First-principles data

At the SevenNet-0+D3(BJ) (machine-learned potential) level, Al1 As1 Ga1 Sb1 (space group Pmm2) (biaxially strained by -3% in the (001) plane, cell otherwise fixed) shows an energy relative to the unstrained cell of 18.62 meV/atom and a mean in-plane stress, positive in tension of -4.140 GPa.

According to HSE06@PBE, Al1 B7 N8 (space group P-6m2) (P = 1.5 GPa) has a calculated smallest direct gap of 3.954 eV.

At the PET-OMAD-S (machine-learned potential) level, Pb3 S1 Se2 (space group Immm) shows a volume of 27.5 Å³ per atom.

According to PET-OMAD-S (machine-learned potential), Mg1 Pb3 S2 Se2 (space group Cm) has an energy of formation of -0.72 eV per atom.

At the r2SCAN meta-GGA level, Hf1 O6 Pb1 Sr2 (space group P4/mmm) (P = 8 GPa) shows a volume of 13.8 Å³ per atom.

At the DFT (PBE) level, Ba1 Ca1 Hf2 O6 (space group Pmm2) shows a lowest optical phonon at the zone centre (negative if imaginary) of 71.30 cm⁻¹, a mean electronic relative permittivity of 4.412 and a long-wavelength refractive index (mean over directions) of 2.101.

At the DFT (PBEsol) level, ScAlIn2O6 (space group R3) (-3% uniaxial strain along [0001]) shows an energy relative to the unstrained cell of 6.467 meV/atom and a uniaxial stress, positive in tension of -5.898 GPa.

According to DFT (PBEsol), Mn1 Ni1 (space group P4/mmm) has a lattice constant a of 2.476 Å, a lattice constant c of 3.572 Å, a density of 8.614 g/cm³ and a mean distance to the nearest neighbour of 2.476 Å. Experimentally, Mn1 Ni1 (P4/mmm) has a = 2.6, c = 3.55 Å (L1_0, small primitive tetragonal cell).

At the DFT-LDA level, Pt1 Te4 Ti1 (space group P2/m) shows a density of states within about 0.2 eV of the Fermi level of 0.626 states/eV per atom.

According to DFT (PBE), MgZn3O4 (space group P3m1) (+1% biaxial strain in the (0001) plane, other dimensions held) has an energy relative to the unstrained cell of 2.157 meV/atom and a mean in-plane stress, positive in tension of 2.796 GPa.

According to r2SCAN meta-GGA, SnSi3C2Ge2 (space group Pm) has an energy of formation of 0.25 eV per atom.

At the DFT (PBE) level, Cl3 Rb1 V1 (space group P6_3/mmc) (+1.5% (0001) biaxial strain) shows a lattice constant a of 7.250 Å, a lattice constant c of 6.218 Å, a density of 2.848 g/cm³, a mean distance to the nearest neighbour of 2.721 Å, a shortest distance from Rb to its first shell of neighbours of 3.628 Å and a longest distance from Rb to its first shell of neighbours of 3.829 Å. In experiments on unstrained Cl3 Rb1 V1 (P63/mmc), a = 7.051, c = 5.985 Å (diffraction).